Calculated properties

- tetragonal Cs₂SrO₄ in #122: HSE06 hybrid DFT calculated electronic band gap 4.3 eV
- orthorhombic FeO₂H in #29: r2SCAN+U K0 154 GPa [measured: FeO2H (goethite, Pnma): bulk modulus 140.3 GPa (298 K, fitted with K' = 4.6, diamond anvil cell XRD)]
- monoclinic AlCaBaF₇ in #12: r2SCAN meta-GGA G 31 GPa, elastic modulus 81 GPa
- orthorhombic Sr₂SiS₄ in #40, start: r²SCAN: G0W0 from r2SCAN minimum direct band gap Eg (G0W0 on r2SCAN) 5.34 eV, difference between the direct and fundamental band gaps (G0W0 from r2SCAN) 0.12 eV [measured: Sr2SiS4 (monoclinic P21/m): band gap 4.35 eV (powder, diffuse reflectance)]
- orthorhombic Mn₂BaO₃ in #71: r2SCAN+rVV10 largest atomic magnetic moment 3.89 μ_B, magnetisation μ0M 0.00 T, energetic preference for ferromagnetism over the lowest-lying alternative ordering -140 meV per magnetic atom [measured: ordered moment 4.7 μB (for Mn, roughly, at 3 K, by neutron diffraction, on a powder)]
- cubic Cs₂LiCoC₆N₆ in #225: r2SCAN+rVV10 formation enthalpy -0.3 eV atom⁻¹
- tetragonal ScBa₂RaS₄Cl in #140: r2SCAN meta-GGA magnetic moment 0.0 μB per atom
- rhombohedral In₂NaRbTe₄ in #166: r2SCAN+rVV10 magnetic moment 0.0 μB per atom
- hexagonal AsTeCl in #186: r2SCAN+D4 formation enthalpy -0.4 eV atom⁻¹
- cubic CrTl₂NaF₆ in #225: DFT (PBE) calculated electronic band gap 2.0 eV
- tetragonal VZnAgS₄ in #82: r2SCAN+rVV10 volume per atom 21 A^3/atom
- tetragonal Co₂TiSc₂ in #139: DFT (PBE) magnetic moment 0.0 μB per atom